First-principles data

At the HSE06 level, CdI2-type cobalt dibromide shows a calculated band gap Eg of 3.49 eV. In experiments on CoBr2 (P-3m1), the band gap is 3.0 eV (film, 1 layer, scanning tunnelling spectroscopy).

According to PBE, ordered Ge0.5Si0.5O2 (Cc) (remark: doubtful) has a mean nearest-neighbour (NN) spacing of 1.663 Å, a shortest O nearest-neighbour distance of 1.636 Å and a distance from oxygen to the furthest atom in its first coordination sphere of 1.771 Å.

According to SevenNet-l3i5 (machine-learned potential), AuGa3 (Pm-3n) (at p = 2.5 GPa) has an average volume per atom of 18.1 A^3/atom.

According to PBE+D3(BJ), TaSnSe4 (P-3m1) has an electronic density of states near the Fermi level (within about 0.2 eV) of 0.340 states/eV per atom.

At the rev-vdW-DF2 level, TaMoSn2S8 (Pmm2) (+1% equibiaxial strain in (010)) (remark: doubtful: it relaxed to a cell whose proportions differ from the given one's by over 8%) shows a calculated band gap Eg of 0.00 eV.

At the PBEsol level, HfGe2Si3N8 (Cm) (uniaxial [001] strain of +2.4%, laterally clamped) (remark: doubtful) shows a mh* (harmonic average over directions) of 0.836 m0.

At the PET-OMAD-S (machine-learned potential) level, TiTa2NbN4 (P2/m) (at p = 6 GPa) shows an average volume per atom of 10.0 A^3/atom.

According to r2SCAN, AgHgAsS3 (Cc) (-4.5% equibiaxial strain in (001)) has an average volume per atom of 21.9 A^3/atom. In the lab, unstrained AgHgAsS3 (Cc) shows a volume of 21.86 Å³/atom (diffraction).

According to PBEsol, Al5InAs3P3 (P1) ([100] axis strained uniaxially by +1.2%) has an average volume per atom of 22.5 A^3/atom.

At the PET-OMat-S (machine-learned potential) level, ScNbO4 (scandium orthoniobate) (P2_1/c) (remark: without LO-TO splitting) shows a highest Γ-point phonon frequency of 749 cm⁻¹.

According to r2SCAN, FeMn2Ni (P4/mmm) (in the FePt2Ni lattice) (remark: doubtful) has a net magnetic moment μ of 2.75 Bohr magnetons per atom.

At the PBE level, ordered AlP0.25Sb0.75 (Pmm2) (remark: doubtful) shows a mh* (harmonic average over directions) of 0.334 m0.

At the PBE+D3(BJ) level, Hf3ReS4Se4 (P3m1) (at 4 GPa) shows a net magnetic moment μ of 0.00 Bohr magnetons per atom.

At the rSCAN level, C3Si (P-4m2) (-1% equibiaxial strain in (001)) shows a strain energy per atom of 3.326 meV/atom and an average in-plane normal stress (+ tensile, − compressive) of -6.660 GPa.

According to LDA, ordered In0.25Ga0.75Se0.625S0.375 (P3m1) ([11-20] axis strained uniaxially by +1.6%) has a mh* (harmonic average over directions) of 0.172 m0.

According to r2SCAN+SOC, ordered Hf0.5Ti0.5TaNbC3 (P3m1) ([0001] axis strained uniaxially by -1.2%) has an electronic density of states near the Fermi level (within about 0.4 eV) of 0.286 states/eV per atom.